Computed values

GaNb4S8 (F-43m) was studied in HSE06 hybrid DFT, where its calculated band gap equals 0.0 eV. Measurements on it find a band gap of 0.13 eV (cubic lacunar spinel, single crystal, 300 K, infrared reflectivity). thallium selenoiodide (P4/mnc) (after r2SCAN+rVV10 structural relaxation) was studied in PBE0, where its calculated band gap equals 2.5 eV. When it is measured, the band gap is 1.86 eV. Within AM05, KV4O10 (Cmcm) is found to have a volume of 13 Å³ per atom. When KV4O10 (Cmcm) is measured, the volume is 13.26 Å³/atom (diffraction). lithium hydride (Fm-3m) was studied in vdW-DF3-opt2, where its isotropic shear modulus equals 44.0 GPa, its isotropic Young's modulus equals 93.2 GPa, its isotropic Poisson's ratio equals 0.0596, its elastic constant C11 equals 83.1 GPa, its elastic constant C12 equals 11.4 GPa and its elastic constant C13 equals 11.4 GPa. In experiments on it, the shear modulus is 36.5 GPa (polycrystal, 298 K, 7Li isotope, Voigt average of single-crystal constants, ultrasound), the Young's modulus is 79.3 GPa (polycrystal, 298 K, 7Li isotope, Voigt average of single-crystal constants, ultrasound), the Poisson's ratio is 0.106 (isotropic average of measured elastic constants), the C11 is 66.33 GPa (single crystal, 298 K, natural Li isotopes, adiabatic) and the C12 is 14.93 GPa (B1, single crystal, 298 K). Within LAK, NdN (Fm-3m) is found to have a volume of 18 Å³ per atom. In the lab, NdN (Fm-3m) shows a volume of 16.58 Å³/atom (diffraction). rocksalt cesium hydride (Fm-3m) was studied in BLYP, where its calculated least direct gap equals 2.54 eV. Experimentally, it has a band gap of 4.4 eV (at zero pressure). Within r2SCAN+rVV10, inverse spinel nickel ferrite (Imma) is found to have a calculated band gap of 0.7 eV. Within MS2, Ca3Al2Si3O12 (Ia-3d) is found to have an energy of formation of -3.1 eV per atom. Experiment gives it a formation enthalpy of -1583.8 kcal/mol (grossular).